{"formula": "KInW2O8", "sg": "P-3m1", "xc": "r2SCAN meta-GGA", "bulk modulus divided by modulus of rigidity": 2.01, "speed of longitudinal sound waves [km/s]": 3.48, "transverse sound velocity [km/s]": 1.90, "mean sound speed [km/s]": 2.12, "Debye temperature TD [K]": 242, "minimum lattice thermal conductivity [W m-1 K-1]": 0.59}
{"formula": "La5Ru3Zn2", "sg": "I213, no. 199", "xc": "r2SCAN meta-GGA", "remark": "metallic, and in good metals electrons carry most of the heat", "bulk modulus divided by modulus of rigidity": 3.84, "speed of longitudinal sound waves [km/s]": 3.55, "transverse sound velocity [km/s]": 1.56, "mean sound speed [km/s]": 1.76, "Debye temperature TD [K]": 182, "minimum lattice thermal conductivity [W m-1 K-1]": 0.45}
{"formula": "Ti4Zn3Ga", "sg": "Pmmm", "xc": "r2SCAN meta-GGA", "remark": "metallic, and in good metals electrons carry most of the heat", "bulk modulus divided by modulus of rigidity": 1.71, "speed of longitudinal sound waves [km/s]": 5.82, "transverse sound velocity [km/s]": 3.33, "mean sound speed [km/s]": 3.70, "Debye temperature TD [K]": 443, "minimum lattice thermal conductivity [W m-1 K-1]": 1.1}
{"formula": "ZrTi4S8", "sg": "R-3m, no. 166", "xc": "r2SCAN meta-GGA", "remark": "metallic, and in good metals electrons carry most of the heat", "bulk modulus divided by modulus of rigidity": 1.45, "speed of longitudinal sound waves [km/s]": 6.32, "transverse sound velocity [km/s]": 3.79, "mean sound speed [km/s]": 4.19, "Debye temperature TD [K]": 469, "minimum lattice thermal conductivity [W m-1 K-1]": 1.1}
{"formula": "2H-BaMnO3", "sg": "P63/mmc, no. 194", "xc": "r²SCAN+U", "bulk modulus divided by modulus of rigidity": 3.52, "speed of longitudinal sound waves [km/s]": 4.68, "transverse sound velocity [km/s]": 2.13, "mean sound speed [km/s]": 2.40, "Debye temperature TD [K]": 298, "minimum lattice thermal conductivity [W m-1 K-1]": 0.87, "measured": "BaMnO3 (15R hexagonal perovskite, R-3m): Debye temperature = 358 K (ceramic, calorimetric, relaxation calorimetry)"}
{"formula": "Cu8Zn2Ge", "sg": "C2/m", "xc": "r2SCAN meta-GGA", "remark": "metallic, and in good metals electrons carry most of the heat", "bulk modulus divided by modulus of rigidity": 3.16, "speed of longitudinal sound waves [km/s]": 4.84, "transverse sound velocity [km/s]": 2.28, "mean sound speed [km/s]": 2.57, "Debye temperature TD [K]": 333, "minimum lattice thermal conductivity [W m-1 K-1]": 0.99}
{"formula": "Rh3CuGa2", "sg": "P-3m1, no. 164", "xc": "r2SCAN meta-GGA", "remark": "metallic, and in good metals electrons carry most of the heat", "bulk modulus divided by modulus of rigidity": 2.46, "speed of longitudinal sound waves [km/s]": 5.55, "transverse sound velocity [km/s]": 2.85, "mean sound speed [km/s]": 3.19, "Debye temperature TD [K]": 402, "minimum lattice thermal conductivity [W m-1 K-1]": 1.1}
{"formula": "Sc3Zn2In3", "sg": "P-62m, no. 189", "xc": "r2SCAN meta-GGA", "remark": "metallic, and in good metals electrons carry most of the heat", "bulk modulus divided by modulus of rigidity": 1.74, "speed of longitudinal sound waves [km/s]": 4.65, "transverse sound velocity [km/s]": 2.66, "mean sound speed [km/s]": 2.95, "Debye temperature TD [K]": 321, "minimum lattice thermal conductivity [W m-1 K-1]": 0.74}
{"formula": "BaC2", "sg": "C2/c, no. 15", "xc": "r2SCAN meta-GGA", "bulk modulus divided by modulus of rigidity": 4.02, "speed of longitudinal sound waves [km/s]": 3.79, "transverse sound velocity [km/s]": 1.64, "mean sound speed [km/s]": 1.85, "Debye temperature TD [K]": 193, "minimum lattice thermal conductivity [W m-1 K-1]": 0.48}
{"formula": "Ba4HfO6", "sg": "R-3c, no. 167", "xc": "r2SCAN meta-GGA", "bulk modulus divided by modulus of rigidity": 2.12, "speed of longitudinal sound waves [km/s]": 4.48, "transverse sound velocity [km/s]": 2.41, "mean sound speed [km/s]": 2.69, "Debye temperature TD [K]": 304, "minimum lattice thermal conductivity [W m-1 K-1]": 0.75}
{"formula": "HfMoN2", "sg": "Pnma, no. 62", "xc": "r2SCAN meta-GGA", "remark": "metallic, and in good metals electrons carry most of the heat", "bulk modulus divided by modulus of rigidity": 1.76, "speed of longitudinal sound waves [km/s]": 6.82, "transverse sound velocity [km/s]": 3.88, "mean sound speed [km/s]": 4.31, "Debye temperature TD [K]": 580, "minimum lattice thermal conductivity [W m-1 K-1]": 1.7}
{"formula": "Zr2CoAl3", "sg": "R-3m, no. 166", "xc": "r2SCAN meta-GGA", "remark": "metallic, and in good metals electrons carry most of the heat", "bulk modulus divided by modulus of rigidity": 1.30, "speed of longitudinal sound waves [km/s]": 6.88, "transverse sound velocity [km/s]": 4.24, "mean sound speed [km/s]": 4.68, "Debye temperature TD [K]": 545, "minimum lattice thermal conductivity [W m-1 K-1]": 1.3}
{"formula": "MgPdIn4", "sg": "I4/mcm, no. 140", "xc": "r2SCAN meta-GGA", "remark": "metallic, and in good metals electrons carry most of the heat", "bulk modulus divided by modulus of rigidity": 2.76, "speed of longitudinal sound waves [km/s]": 3.60, "transverse sound velocity [km/s]": 1.78, "mean sound speed [km/s]": 2.00, "Debye temperature TD [K]": 212, "minimum lattice thermal conductivity [W m-1 K-1]": 0.50}
{"formula": "Y3RhZn8", "sg": "R3m, no. 160", "xc": "r2SCAN meta-GGA", "remark": "metallic, and in good metals electrons carry most of the heat", "bulk modulus divided by modulus of rigidity": 2.03, "speed of longitudinal sound waves [km/s]": 4.34, "transverse sound velocity [km/s]": 2.37, "mean sound speed [km/s]": 2.64, "Debye temperature TD [K]": 304, "minimum lattice thermal conductivity [W m-1 K-1]": 0.75}
{"formula": "VSe", "sg": "P63/mmc", "xc": "r2SCAN meta-GGA", "bulk modulus divided by modulus of rigidity": 1.63, "speed of longitudinal sound waves [km/s]": 5.10, "transverse sound velocity [km/s]": 2.97, "mean sound speed [km/s]": 3.29, "Debye temperature TD [K]": 371, "minimum lattice thermal conductivity [W m-1 K-1]": 0.88}
{"formula": "GaAl2B28", "sg": "P1, no. 1", "xc": "r2SCAN meta-GGA", "bulk modulus divided by modulus of rigidity": 1.09, "speed of longitudinal sound waves [km/s]": 11.9, "transverse sound velocity [km/s]": 7.65, "mean sound speed [km/s]": 8.40, "Debye temperature TD [K]": 1256, "minimum lattice thermal conductivity [W m-1 K-1]": 3.8}
{"formula": "YPd4Au3O12", "sg": "Im-3", "xc": "r2SCAN meta-GGA", "remark": "metallic, and in good metals electrons carry most of the heat", "bulk modulus divided by modulus of rigidity": 4.05, "speed of longitudinal sound waves [km/s]": 5.40, "transverse sound velocity [km/s]": 2.33, "mean sound speed [km/s]": 2.63, "Debye temperature TD [K]": 348, "minimum lattice thermal conductivity [W m-1 K-1]": 1.1}
{"formula": "YPd5In2", "sg": "I4/mmm, no. 139", "xc": "r2SCAN meta-GGA", "remark": "metallic, and in good metals electrons carry most of the heat", "bulk modulus divided by modulus of rigidity": 2.65, "speed of longitudinal sound waves [km/s]": 4.45, "transverse sound velocity [km/s]": 2.23, "mean sound speed [km/s]": 2.50, "Debye temperature TD [K]": 288, "minimum lattice thermal conductivity [W m-1 K-1]": 0.74}
{"formula": "LaNiC2", "sg": "Cc, no. 9", "xc": "r2SCAN meta-GGA", "remark": "metallic, and in good metals electrons carry most of the heat", "bulk modulus divided by modulus of rigidity": 1.93, "speed of longitudinal sound waves [km/s]": 5.99, "transverse sound velocity [km/s]": 3.32, "mean sound speed [km/s]": 3.70, "Debye temperature TD [K]": 459, "minimum lattice thermal conductivity [W m-1 K-1]": 1.2, "measured": "LaNiC2 (orthorhombic Amm2): Debye temperature = 450 K (ceramic, calorimetric, specific heat)"}
{"formula": "U2N3", "sg": "P-3m1", "xc": "r2SCAN meta-GGA", "remark": "metallic, and in good metals electrons carry most of the heat", "bulk modulus divided by modulus of rigidity": 2.05, "speed of longitudinal sound waves [km/s]": 5.14, "transverse sound velocity [km/s]": 2.80, "mean sound speed [km/s]": 3.12, "Debye temperature TD [K]": 388, "minimum lattice thermal conductivity [W m-1 K-1]": 1.0}
{"formula": "BaRu2O6", "sg": "Pbam, no. 55", "xc": "r2SCAN meta-GGA", "bulk modulus divided by modulus of rigidity": 1.92, "speed of longitudinal sound waves [km/s]": 6.30, "transverse sound velocity [km/s]": 3.49, "mean sound speed [km/s]": 3.89, "Debye temperature TD [K]": 493, "minimum lattice thermal conductivity [W m-1 K-1]": 1.3}
{"formula": "LiPt7", "sg": "Fm-3m, no. 225", "xc": "r2SCAN meta-GGA", "remark": "metallic, and in good metals electrons carry most of the heat", "bulk modulus divided by modulus of rigidity": 2.91, "speed of longitudinal sound waves [km/s]": 4.28, "transverse sound velocity [km/s]": 2.08, "mean sound speed [km/s]": 2.34, "Debye temperature TD [K]": 283, "minimum lattice thermal conductivity [W m-1 K-1]": 0.78}
{"formula": "Pt5InSb", "sg": "P4/mmm, no. 123", "xc": "r2SCAN meta-GGA", "remark": "metallic, and in good metals electrons carry most of the heat", "bulk modulus divided by modulus of rigidity": 3.07, "speed of longitudinal sound waves [km/s]": 4.13, "transverse sound velocity [km/s]": 1.97, "mean sound speed [km/s]": 2.21, "Debye temperature TD [K]": 254, "minimum lattice thermal conductivity [W m-1 K-1]": 0.67}
{"formula": "MgCdZn2Te4", "sg": "I-42m, no. 121", "xc": "r²SCAN+rVV10", "bulk modulus divided by modulus of rigidity": 2.58, "speed of longitudinal sound waves [km/s]": 3.65, "transverse sound velocity [km/s]": 1.84, "mean sound speed [km/s]": 2.07, "Debye temperature TD [K]": 196, "minimum lattice thermal conductivity [W m-1 K-1]": 0.41}